{"compound": "foordite Nb2SnO6 (001)", "system": "5.6 Å thick layer", "method": "hybrid DFT (HSE06)", "remark": "doubtful: the cells may differ in a second way, such as a distortion that only some of them made, so their differences needn't come from the stated change", "calculated energy gap [eV]": 4.15, "experimental value": "bulk Nb2SnO6 (C2/c): band gap 2.3 eV"}
{"compound": "InGa7P5As3", "space_group": "Pm", "method": "hybrid DFT (HSE06)", "calculated largest energy gap near the Fermi level [eV]": 1.752, "calculated energy gap between occupied and unoccupied states [eV]": 1.752}
{"compound": "IrPTe", "space_group": "Pmn2_1", "method": "sX-LDA", "calculated minimum direct band gap [eV]": 1.472}
{"compound": "CoHfSi (100)", "space_group": "P4/nmm", "system": "11.1 Å thick layer", "method": "BEEF-vdW", "vacuum work function [eV]": 4.23}
{"compound": "IrCo14Ni", "space_group": "P4/mmm", "system": "neutral Co vacancy (site 5 of 5), 32-atom cell", "method": "DFT (r2SCAN)", "average DOS within approximately ±0.4 eV of the Fermi level [states/eV per atom]": 0.816, "spin polarization near EF [%]": -65.59, "net spin magnetic moment per cell [μ_B]": 53.93, "maximum atom-resolved spin moment [μ_B]": 2.041}
{"compound": "RhMnSi", "space_group": "Pnma", "system": "Ni-for-Rh substitution (NiRh), with 25% nickel", "method": "vdW-DF2", "average DOS within approximately ±0.4 eV of the Fermi level [states/eV per atom]": 0.672, "spin polarization near EF [%]": -21.10, "net spin magnetic moment per cell [μ_B]": 11.63, "maximum atom-resolved spin moment [μ_B]": 2.963}
{"compound": "AlNi5", "space_group": "Cmmm", "method": "HISS", "average DOS within approximately ±0.4 eV of the Fermi level [states/eV per atom]": 0.247, "spin polarization near EF [%]": -14.02, "maximum atom-resolved spin moment [μ_B]": 0.895}
{"compound": "Cu3Ca2SrO6", "space_group": "C2/m", "method": "GAM", "average DOS within approximately ±0.4 eV of the Fermi level [states/eV per atom]": 0.263, "enthalpy of mixing ΔH_mix from the P4/mmm end members SrCuO2 and CaCuO2 [meV atom⁻¹]": 7.801}
{"compound": "Zn8Au3AgZr4", "space_group": "Imm2", "method": "hybrid DFT (HSE06)", "calculated energy gap [eV]": 0.00}
{"compound": "Al2Fe3Si (10-10)", "space_group": "P6_3/mmc", "system": "4.1 Å thick layer", "method": "HISS", "calculated energy gap [eV]": 0.00}
{"compound": "Ir2VTiSc", "space_group": "I-4m2", "method": "DFT (r2SCAN)", "average DOS within approximately ±0.4 eV of the Fermi level [states/eV per atom]": 0.747, "shear modulus (VRH average) [GPa]": 44.10, "VRH Young's modulus [GPa]": 122.1, "Poisson's ratio νH in the Hill approximation": 0.385, "longitudinal wave velocity of the polycrystalline aggregate [km s⁻¹]": 4.883, "isotropic aggregate VS [km s⁻¹]": 2.113}
{"compound": "PtRhY", "space_group": "Imma", "system": "neutral antisite Rh on the Pt sublattice (RhPt), 36-atom simulation cell, with respect to the elemental phases", "method": "DFT-PBEsol", "remark": "doubtful: it relaxed to a cell whose proportions differ from the given one's by over 8%", "formation energy [eV]": 0.55}
{"compound": "AlSr2BaO4F", "space_group": "I4/mcm", "system": "In-for-Sr substitution (InSr), substituted fraction x = 1/8", "method": "hybrid DFT (HSE06)", "cell parameter a [Å]": 6.896, "unit cell dimension c [Å]": 11.19, "mean distance between the dopant and its 8 nearest neighbours [Å]": 2.662, "relative change in volume per atom [%]": -0.242}
{"compound": "LuPO4", "space_group": "P4/nbm", "method": "HSE06+BSE", "remark": "doubtful", "binding energy of the first direct exciton [eV]": 1.409, "energy of the first bright exciton [eV]": 5.375, "index of refraction at 589 nm (excitons included)": 1.883, "experimental value": "LuPO4 (I41/amd): refractive index 1.855 (at 589 nm, along c)"}
{"compound": "Ni2Pt3Ti5Ge5", "space_group": "C2", "system": "neutral missing Ti atom (VTi) (site 3 of 3), 30-atom simulation cell, with respect to the elemental phases", "method": "DFT (r2SCAN)", "formation energy [eV]": 4.35}
{"compound": "Re2Mo3S10", "space_group": "Cm", "system": "neutral missing Re atom (VRe) (site 2 of 2), 30-atom host supercell", "method": "HSEsol+SOC", "remark": "doubtful: the average over energy may be far from the value at the Fermi level itself, and can even change the other way", "average DOS within approximately ±0.4 eV of the Fermi level [states/eV per atom]": 0.205}